Simulation summary

| compound | symmetry | system | method | result | experiment |
|---|---|---|---|---|---|
| Pd | Fm-3m | -3% biaxial strain in the (110) plane | PET-OMAD-S (machine-learned potential) | mean atomic volume 14 Å³ per atom | unstrained Pd (Fm-3m): volume = 14.75 Å³/atom (diffraction) |
| HfIn2Si2Ta | P-3m1, no. 164 | - | LAK | electronic DOS in a window of about ±0.2 eV centered on the Fermi energy 0.351 states/eV per atom | - |
| NbSSe | P-6m2 | - | PBE+D3(BJ) | volumetric mass density 5.679 g/cm³; ⟨dNN⟩ 2.529 Å; lattice parameter along the a axis 3.359 Å; unit cell dimension c 12.21 Å; average of the 6 shortest interatomic distances from the Nb site 2.529 Å | - |
| ilmenite nickel(II) titanate | - | uniaxial [1-100] strain of -1.2% | rigid-ion Morse (force field) | mean atomic volume 10 Å³ per atom | unstrained NiTiO3 (R-3): volume = 10.11 Å³/atom (diffraction) |